First-principles data

Formula, Space group, Case, experiment, Method, Remark, Calculated smallest direct gap [eV]
LaNbO4 (lanthanum niobate), No. 88, -, "LaNbO4 (monoclinic fergusonite, C2/c): band gap 4.35 eV (powder, UV-vis diffuse reflectance)", hybrid DFT (HSE06), -, 5.949
CdZnSe2, P-4m2, "+2% biaxial strain in the (001) plane, other dimensions held", "unstrained CdZnSe2 (alloy, F-43m): band gap 2.1 eV (experimental value quoted from Adachi's 2009 compilation)", r²SCAN0, -, 2.638
AlGaSb2, No. 156, [0001] axis strained uniaxially by -1%, -, DFT-PBEsol, -, 0.152
Na2SiP2, No. 72, -, -, DFT-PBEsol, -, 1.190
ZnO (zinc oxide), -, ε_biax = -2.25% in the (10-10) plane, unstrained ZnO (P63mc): band gap 3.35 eV (300 K), DD-r²SCANH, -, 3.365
BeHg3Se2Te2, No. 160, -, -, HSE12, doubtful, 0.312
brownmillerite In2Sr2O5, No. 46, ε_biax = +2.4% in the (100) plane, -, hybrid DFT (HSE06), -, 2.334
HfNH, No. 216, -, -, revPBE0, -, 4.049